DFT results

Crystal	Symmetry	Case	Theory	Result	expt.
Br4 Nb1 O1 Tl1	C2	-	vdW-DF3-opt2	ρ_calc 5.59 g/cm³; signed distance to the hull of all other phases (positive above) -22 meV atom⁻¹	-
F6 In1 Rb2 Y1	C2/c	-	r²SCAN	average volume per atom 20.8 Å³ per atom	-
Co2 O4 V1	Fd-3m	-	r2SCAN+rVV10	magnetic moment 0.71 Bohr magnetons per atom	saturation moment per atom = 0.03 μB (spinel, 4.2 K)
F6 Li1 Na1 Sr2	Fm-3m	-	PBE	computed E_gap 6.37 eV	-
KAgSe	P4/nmm	-	AFQMC on cohesion (with the RPA's size correction)	AFQMC cohesive energy 2.87 eV/atom; correlation share of E_coh 45 %	-
O8 Ru2 Tl1 V1	C2	-	r²SCAN	magnetic moment 0.00 Bohr magnetons per atom	-
TiVMo2O6	R3	start: r²SCAN	DFT (r2SCAN)	energy gap Eg of the r²SCAN calculation used as input to G₀W₀ 0.91 eV	-
F4 Gd1 Rb1	P4/mmm	-	r²SCAN	ρ_calc 5.27 g/cm³; signed distance to the hull of all other phases (positive above) 28 meV atom⁻¹; cohesive energy 5.30 eV/atom	-
TlSnF3	R-3	-	HSE06	computed E_gap 3.64 eV	-
YBiSe3	R3m	-	r2SCAN+rVV10	ρ_calc 6.22 g/cm³; signed distance to the hull of all other phases (positive above) 36 meV atom⁻¹; cohesive energy 4.28 eV/atom	-
O2 Zr1	C2/m	-	PBE	ρ_calc 4.52 g/cm³; signed distance to the hull of all other phases (positive above) 44 meV atom⁻¹; cohesive energy 7.52 eV/atom	O2 Zr1 (baddeleyite, P21/c): density = 5.89 g/cm³; O2 Zr1 (phase not stated): cohesive energy = 7.6 eV per atom
F5 Th1 Tl1	P-1	-	r²SCAN	electronic contribution to the dielectric constant from r2SCAN 2.82	-
Zn2(AsO4)(OH)	P-1	-	r2SCAN+rVV10	ρ_calc 4.68 g/cm³; signed distance to the hull of all other phases (positive above) -14 meV atom⁻¹; cohesive energy 4.08 eV/atom	density = 4.55 g/cm³ (paradamite, measured specific gravity)
Hf3Nb6Se	Cmcm	-	r²SCAN	ρ_calc 10.25 g/cm³; signed distance to the hull of all other phases (positive above) 80 meV atom⁻¹; cohesive energy 6.22 eV/atom; N(EF) 1.06 per eV per atom	-
B1 Br2 H4 Y1	Imm2	-	r2SCAN+rVV10	E_form -0.92 eV/atom	-
Cl1 Li1 O4	I4₁/amd	-	HSE06	computed E_gap 7.69 eV	-
Ag1 S4 Tl2 V1	Fddd	-	HSE06	computed min. direct gap 2.06 eV	-
Cr2O3	R-3c	-	a test of r2SCAN's magnetic order (no splitting calculated)	mean AM spin splitting at the HSE06 level 0.000 eV	-
MnRe2O8	Cm	-	r2SCAN+U	magnetic moment 0.00 Bohr magnetons per atom	-
Al3 H12 O12 V1	P1	-	HSE06	computed E_gap 3.43 eV	-
S4 Ta4 Te4 Zn1	F-43m	spin-paired calculation	PBE	E_form -0.72 eV/atom	-
B1 MnO	-	-	PBE0	DFT-PBE0 energy gap Eg 3.62 eV	band gap = 3.9 eV
As5 Cr1 La3	P6₃/mcm	-	r2SCAN+rVV10	ρ_calc 6.82 g/cm³; signed distance to the hull of all other phases (positive above) 61 meV atom⁻¹; cohesive energy 4.79 eV/atom; N(EF) 0.28 per eV per atom	-
Eu2 F2 S3 Zn2	I-4m2	-	PBE	ρ_calc 5.45 g/cm³; signed distance to the hull of all other phases (positive above) 47 meV atom⁻¹; cohesive energy 4.01 eV/atom; N(EF) 0.10 per eV per atom	-
As2 Cu2 Li1	C2/m	-	r²SCAN	ρ_calc 5.75 g/cm³; signed distance to the hull of all other phases (positive above) 12 meV atom⁻¹; cohesive energy 3.27 eV/atom; N(EF) 0.24 per eV per atom	-
V1 W1 Zr1	Imma	-	PBE	compression modulus 179 GPa	-
Cr1 Cu3 F12	P2₁/m	-	r2SCAN+U	highest magnetic moment on any atom 2.17 Bohr magnetons; saturation magnetisation μ_0M_s 0.00 T	-
Tl3SbTeSe2	P31	-	r2SCAN+rVV10	modulus of rigidity 7.1 GPa; Young's modulus 19.2 GPa	-
Cr1 F6 K1 Pd1	F-43m	element: Pd	PBEsol+U+V	average linear-response Hubbard U 6.00 eV; linear-response inter-site V averaged over the ligands 1.41 eV; PBEsol+U+V d-orbital weight at the VBM 40 %	-
rhombohedral BiFeO₃	-	-	r2SCAN+U	ρ_calc 8.30 g/cm³; signed distance to the hull of all other phases (positive above) 4 meV atom⁻¹	density = 8.33 g/cm³ (rhombohedral R3c, powder, X-ray density, XRD Rietveld)
goethite (FeO(OH))	Pnma	-	r2SCAN+U	ρ_calc 4.23 g/cm³; signed distance to the hull of all other phases (positive above) -13 meV atom⁻¹	density = 4.2 g/cm³ (goethite, specific gravity of mineral)
Cu3 K1 S2	P-3m1	-	HSEsol	computed min. direct gap 2.63 eV; ρ_calc 3.47 g/cm³; signed distance to the hull of all other phases (positive above) -18 meV atom⁻¹	Cu3 K1 S2 (CsAg3S2 type, C2/m): density = 4.46 g/cm³ (X-ray density, X-ray diffraction); Cu3 K1 S2 (C2/m): band gap = 1.46 eV (powder, UV-vis absorption)